Calculated properties

According to PBE+D3, BaSnO₂ [P4mm] has a computed band gap of 0.93 eV. According to PBEsol, WTiSi₂ [Imm2] (-1% uniaxial strain along [001]) has a computed band gap of 0.00 eV. According to HSE06@PBE, In₈Te₂Se₃S₃ [Pm] (+1.5% biaxial strain in the (001) plane) has a computed band gap of 0.77 eV. According to PBE, HfTi₃O₈ [P4̄2m] (on the lattice of HfZr3O8) has a computed band gap of 1.95 eV. According to r2SCANh, wurtzite CuCl [P63mc] (-1.6% uniaxial strain along [1-100]) has a computed band gap of 1.87 eV. Experiment gives unstrained CuCl (zincblende, F-43m) a band gap of 3.43 eV (direct, Gamma6-Gamma7). According to PBEsol, Ga₂AlN₃ [Imm2] has a computed band gap of 2.41 eV. In experiments on Ga2AlN3 (alloy, P63mc), the band gap is 4.09 eV (film, photoluminescence peak). At the GW (G0W0@PBE) level, SrAlSiH [P3m1] shows a computed band gap of 1.17 eV. As measured, it has a band gap of 0.63 eV (powder, optical absorption). According to HSE06@PBE, InOBr [Pmmn] has a computed band gap of 3.05 eV. At the PBE0@PBE level, Mg₃Cd₃SeTe₅ [P3m1] (+2.4% biaxial strain in the (10-10) plane) shows a computed band gap of 1.91 eV. According to PBE, TiWAlC [P6̄m2] (at 8 GPa) has a computed band gap of 0.00 eV. At the HSE06@PBE level, KLaSn₂O₆ [P4/mmm] (+2% uniaxial strain along [001]) shows a computed band gap of 2.98 eV. According to PBEsol, A15 Ta₃Ge [Pm3̄n] has a computed band gap of 0.00 eV. In experiments on it, the band gap is 0 eV (A15 (Cr3Si type), a metal, no gap). According to HSE06, HfO₂ [P4₂/nmc] has a computed band gap of 6.32 eV. Experiment gives HfO2 (amorphous) a band gap of 5.7 eV (electron energy loss spectroscopy). At the HSE06 level, a sheet of YCl3 shows a computed band gap of 6.60 eV. According to rev-vdW-DF2, Cd3Br4Cl2 [P-1] (-3.6% biaxial strain in the (100) plane, other dimensions held) has a computed band gap of 2.77 eV. According to HSE06+D3(BJ)-ATM, 6H-BaTiO₃ (+2% uniaxial strain along [1-100], other dimensions held) has a computed band gap of 3.20 eV. As measured, unstrained BaTiO3 (P4mm) has a band gap of 3.1 eV (bulk). At the r2SCAN+rVV10 level, Pt₂SSeTe₂ [Pm] (+2% biaxial strain in the (001) plane) shows a computed band gap of 0.00 eV. According to HSE06@PBE, α-quartz SiO2 [P3221] (-0.5% biaxial strain in the (0001) plane) has a computed band gap of 7.72 eV. When unstrained SiO2 (quartz, P3121) is measured, the band gap is 9.0 eV (approximate). At the PBE+D3(BJ) level, WMoO₂S₂ [P6̄m2] (+2% biaxial strain in the (0001) plane, other dimensions held) shows a computed band gap of 0.00 eV. At the LAK level, ScRuGe [P-62m] shows a computed band gap of 0.00 eV. At the GW (G0W0@PBE) level, cubic perovskite CsSrF₃ (on the lattice of CsHgF3) shows a computed band gap of 9.83 eV. According to HSE06, wurtzite BeO (+2.25% shear strain between [0001] and [11-20]) has a computed band gap of 9.47 eV. When unstrained BeO (P63mc) is measured, the band gap is 10.5 eV. At the HSE06@PBE level, BaSrHf2O6 [P4/mmm] shows a computed band gap of 5.46 eV. According to HSE06, SrCaTi2O6 [Amm2] has a computed band gap of 3.60 eV. According to r2SCAN, Sr₂OCl₂ [Cmmm] (at 6 GPa) has a computed band gap of 3.68 eV. According to LDA, Nb4P2O [P-6m2] (on the lattice of V4P2O) has a computed band gap of 0.00 eV. According to HSE06@PBE, ZrSnS₃Se [P3m1] (+1.5% uniaxial strain along [1-100], other dimensions held) has a computed band gap of 1.20 eV. According to PBE, La3Si2 [P4/mbm] (-0.5% biaxial strain in the (110) plane) has a computed band gap of 0.00 eV. At the PBE level, Rh3Si2 [P-3m1] (+1.5% biaxial strain in the (10-10) plane) shows a computed band gap of 0.00 eV. At the PBEsol level, CoCuCr₄O₈ [F4̄3m] (remark: not the ground state; doubtful) shows a computed band gap of 0.00 eV. At the PBE+U level, B1 NdSe shows a computed band gap of 0.00 eV. Measurements on it find a band gap of 0 eV (NaCl type, metallic, no gap). At the HSE06 level, a sheet of SnSe (on the lattice of GeSe) shows a computed band gap of 1.43 eV.